Ba4CoCuAg2N2 (I4/mmm) by DFT (PBEsol) => elastic modulus C33 198.6 GPa, elastic modulus C44 21.03 GPa, Voigt-Reuss-Hill Poisson ratio ν_VRH 0.282, polycrystalline longitudinal elastic wave velocity vl 3.853 km s⁻¹, isotropic aggregate VS 2.122 km s⁻¹, ΘD (elastic) 246.4 K
Sr₂SnAgN (P4/mmm) by HSE06 hybrid DFT => elastic modulus C33 110.3 GPa, elastic modulus C44 27.93 GPa, Voigt-Reuss-Hill Poisson ratio ν_VRH 0.249, polycrystalline longitudinal elastic wave velocity vl 4.014 km s⁻¹, isotropic aggregate VS 2.319 km s⁻¹, ΘD (elastic) 262.8 K
SrZnO₂ (P4/mmm) by DFT (PBEsol) => elastic modulus C33 162.2 GPa, elastic modulus C44 40.47 GPa, Voigt-Reuss-Hill Poisson ratio ν_VRH 0.273, polycrystalline longitudinal elastic wave velocity vl 5.771 km s⁻¹, isotropic aggregate VS 3.223 km s⁻¹, ΘD (elastic) 447.0 K
HfZrS₂Te₂ (P3m1) by rVV10 => elastic modulus C33 35.44 GPa, elastic modulus C44 5.98 GPa, Voigt-Reuss-Hill Poisson ratio ν_VRH 0.290
NaRhBr6 (R-3) by WC => elastic modulus C33 45.38 GPa, elastic modulus C44 6.37 GPa, Voigt-Reuss-Hill Poisson ratio ν_VRH 0.356, polycrystalline longitudinal elastic wave velocity vl 2.643 km s⁻¹, isotropic aggregate VS 1.248 km s⁻¹, ΘD (elastic) 140.4 K
Y2Ni2Te (P-6m2) by DFT (PBEsol) => elastic modulus C33 136.5 GPa, elastic modulus C44 28.88 GPa, Voigt-Reuss-Hill Poisson ratio ν_VRH 0.349, polycrystalline longitudinal elastic wave velocity vl 4.356 km s⁻¹, isotropic aggregate VS 2.098 km s⁻¹, ΘD (elastic) 252.6 K
Zr3STe5 (P3m1) by r2SCAN+rVV10 => elastic modulus C33 35.76 GPa, elastic modulus C44 12.68 GPa, Voigt-Reuss-Hill Poisson ratio ν_VRH 0.216
Sc₂HfAlC (P4/mmm) by DFT (PBEsol) => elastic modulus C33 317.9 GPa, elastic modulus C44 88.44 GPa, direction-averaged Drude plasma frequency 3.237 eV, intraband plasma energy for polarisation parallel to the basal plane 3.095 eV, free-carrier plasma energy in the c direction 3.503 eV, direction-averaged ρλ 20.13 10⁻¹⁶ Ω m²
Si2TiS3Se3 (P3m1) by rVV10 => elastic modulus C33 39.74 GPa, elastic modulus C44 10.11 GPa, Voigt-Reuss-Hill Poisson ratio ν_VRH 0.251
CsBe₄P₂As (P4/mmm) by DFT (PBEsol) => elastic modulus C33 85.03 GPa, elastic modulus C44 37.25 GPa, Voigt-Reuss-Hill Poisson ratio ν_VRH 0.197, polycrystalline longitudinal elastic wave velocity vl 5.416 km s⁻¹, isotropic aggregate VS 3.327 km s⁻¹, ΘD (elastic) 423.4 K
SrPdSi₃ (I4mm) by r2SCAN meta-GGA => elastic modulus C33 152.0 GPa, elastic modulus C44 60.08 GPa, Voigt-Reuss-Hill Poisson ratio ν_VRH 0.286, polycrystalline longitudinal elastic wave velocity vl 5.598 km s⁻¹, isotropic aggregate VS 3.064 km s⁻¹, ΘD (elastic) 383.7 K [observed: Debye temperature 359 K (polycrystal, calorimetric, low-temperature heat capacity)]
AgCdAsS₄ (I4̄) by DFT (PBEsol) => elastic modulus C33 39.94 GPa, elastic modulus C44 20.33 GPa, Voigt-Reuss-Hill Poisson ratio ν_VRH 0.278, polycrystalline longitudinal elastic wave velocity vl 3.597 km s⁻¹, isotropic aggregate VS 1.996 km s⁻¹, ΘD (elastic) 236.4 K
YPd₂Si₂ (I4/mmm) by DFT (PBEsol) => elastic modulus C33 235.5 GPa, elastic modulus C44 72.25 GPa, Voigt-Reuss-Hill Poisson ratio ν_VRH 0.322, polycrystalline longitudinal elastic wave velocity vl 5.582 km s⁻¹, isotropic aggregate VS 2.858 km s⁻¹, ΘD (elastic) 373.3 K
InSnTe₃ (P3̄1m) by DFT-LDA => elastic modulus C33 27.47 GPa, elastic modulus C44 4.40 GPa, Voigt-Reuss-Hill Poisson ratio ν_VRH 0.314
SrLaAg₂Si₂ (P3̄m1) by DFT (PBEsol) => elastic modulus C33 71.40 GPa, elastic modulus C44 36.18 GPa, Voigt-Reuss-Hill Poisson ratio ν_VRH 0.294, polycrystalline longitudinal elastic wave velocity vl 4.327 km s⁻¹, isotropic aggregate VS 2.335 km s⁻¹, ΘD (elastic) 270.9 K
TiRh₃In₂ (P4/mmm) by DFT (PBEsol) => elastic modulus C33 211.4 GPa, elastic modulus C44 83.30 GPa, direction-averaged Drude plasma frequency 3.691 eV, intraband plasma energy for polarisation parallel to the basal plane 2.913 eV, free-carrier plasma energy in the c direction 4.888 eV, direction-averaged ρλ 17.00 10⁻¹⁶ Ω m²
Ca₂AlO₄ (I4/mmm) by DFT (PBEsol) => elastic modulus C33 252.9 GPa, elastic modulus C44 56.39 GPa, Voigt-Reuss-Hill Poisson ratio ν_VRH 0.299, polycrystalline longitudinal elastic wave velocity vl 7.955 km s⁻¹, isotropic aggregate VS 4.262 km s⁻¹, ΘD (elastic) 630.5 K
BaMg₄Ge₃ (P4/mmm) by DFT (PBEsol) => elastic modulus C33 92.70 GPa, elastic modulus C44 43.80 GPa, Voigt-Reuss-Hill Poisson ratio ν_VRH 0.188, polycrystalline longitudinal elastic wave velocity vl 5.046 km s⁻¹, isotropic aggregate VS 3.129 km s⁻¹, ΘD (elastic) 361.0 K
TaNb₂Al (P4/mmm) by HSE06 hybrid DFT => elastic modulus C33 276.2 GPa, elastic modulus C44 67.73 GPa, Voigt-Reuss-Hill Poisson ratio ν_VRH 0.326, polycrystalline longitudinal elastic wave velocity vl 5.353 km s⁻¹, isotropic aggregate VS 2.720 km s⁻¹, ΘD (elastic) 351.0 K
Zr₃MoC₂N₂ (P6̄m2) by DFT (PBEsol) => elastic modulus C33 550.0 GPa, elastic modulus C44 120.3 GPa, Voigt-Reuss-Hill Poisson ratio ν_VRH 0.271, polycrystalline longitudinal elastic wave velocity vl 7.928 km s⁻¹, isotropic aggregate VS 4.443 km s⁻¹, ΘD (elastic) 652.7 K
LuOsSi₃ (I4mm) by DFT (PBEsol) => elastic modulus C33 243.4 GPa, elastic modulus C44 53.96 GPa, Voigt-Reuss-Hill Poisson ratio ν_VRH 0.342, polycrystalline longitudinal elastic wave velocity vl 4.781 km s⁻¹, isotropic aggregate VS 2.341 km s⁻¹, ΘD (elastic) 307.0 K
V2Nb2CN (P3m1) by DFT (PBEsol) => elastic modulus C33 435.8 GPa, elastic modulus C44 82.02 GPa, Voigt-Reuss-Hill Poisson ratio ν_VRH 0.292, polycrystalline longitudinal elastic wave velocity vl 7.362 km s⁻¹, isotropic aggregate VS 3.991 km s⁻¹, ΘD (elastic) 577.7 K
MgHfSb (P4/nmm) by DFT (PBEsol) => elastic modulus C33 161.8 GPa, elastic modulus C44 33.09 GPa, direction-averaged Drude plasma frequency 3.156 eV, intraband plasma energy for polarisation parallel to the basal plane 3.792 eV, free-carrier plasma energy in the c direction 1.064 eV, direction-averaged ρλ 30.80 10⁻¹⁶ Ω m²
InCu₂Sn₄ (R3̄m) by DFT (PBEsol) => elastic modulus C33 77.98 GPa, elastic modulus C44 25.27 GPa, Voigt-Reuss-Hill Poisson ratio ν_VRH 0.364, polycrystalline longitudinal elastic wave velocity vl 3.485 km s⁻¹, isotropic aggregate VS 1.610 km s⁻¹, ΘD (elastic) 191.3 K
LuInSe₂ (Cm) by DFT (PBEsol) (remark: doubtful: it relaxed to a cell whose proportions differ from the given one's by over 8%) => elastic modulus C33 91.42 GPa, elastic modulus C44 22.53 GPa, Voigt-Reuss-Hill Poisson ratio ν_VRH 0.267, polycrystalline longitudinal elastic wave velocity vl 3.251 km s⁻¹, isotropic aggregate VS 1.832 km s⁻¹, ΘD (elastic) 204.2 K
InGeO₃ (P3̄1m) by HSE06 hybrid DFT => elastic modulus C33 156.1 GPa, elastic modulus C44 35.05 GPa, Voigt-Reuss-Hill Poisson ratio ν_VRH 0.316, polycrystalline longitudinal elastic wave velocity vl 5.855 km s⁻¹, isotropic aggregate VS 3.039 km s⁻¹, ΘD (elastic) 414.5 K
HgZn₃S₃Se (R3m) by B3LYP => elastic modulus C33 118.2 GPa, elastic modulus C44 24.37 GPa, Voigt-Reuss-Hill Poisson ratio ν_VRH 0.300, polycrystalline longitudinal elastic wave velocity vl 4.327 km s⁻¹, isotropic aggregate VS 2.311 km s⁻¹, ΘD (elastic) 269.6 K
Y₂CoZnC (P4/mmm) by DFT (PBEsol) => elastic modulus C33 328.0 GPa, elastic modulus C44 47.01 GPa, direction-averaged Drude plasma frequency 4.152 eV, intraband plasma energy for polarisation parallel to the basal plane 3.474 eV, free-carrier plasma energy in the c direction 5.251 eV, direction-averaged ρλ 12.35 10⁻¹⁶ Ω m²
Lu2CuAl3 (P3m1) by DFT (PBEsol) => elastic modulus C33 86.41 GPa, elastic modulus C44 73.07 GPa, direction-averaged Drude plasma frequency 3.371 eV, intraband plasma energy for polarisation parallel to the basal plane 3.735 eV, free-carrier plasma energy in the c direction 2.487 eV, direction-averaged ρλ 20.36 10⁻¹⁶ Ω m²
MgZrAg (P6₃/mmc) by DFT (PBEsol) => elastic modulus C33 186.3 GPa, elastic modulus C44 26.67 GPa, direction-averaged Drude plasma frequency 3.929 eV, intraband plasma energy for polarisation parallel to the basal plane 2.429 eV, free-carrier plasma energy in the c direction 5.873 eV, direction-averaged ρλ 15.97 10⁻¹⁶ Ω m²
Hf₂TiRh₉ (P3̄m1) by DFT (PBEsol) => elastic modulus C33 483.5 GPa, elastic modulus C44 115.9 GPa, Voigt-Reuss-Hill Poisson ratio ν_VRH 0.276, polycrystalline longitudinal elastic wave velocity vl 5.781 km s⁻¹, isotropic aggregate VS 3.217 km s⁻¹, ΘD (elastic) 438.1 K
V4Cu2CN (P-3m1) by DFT (PBEsol) => elastic modulus C33 306.0 GPa, elastic modulus C44 63.22 GPa, Voigt-Reuss-Hill Poisson ratio ν_VRH 0.321, polycrystalline longitudinal elastic wave velocity vl 6.734 km s⁻¹, isotropic aggregate VS 3.456 km s⁻¹, ΘD (elastic) 517.8 K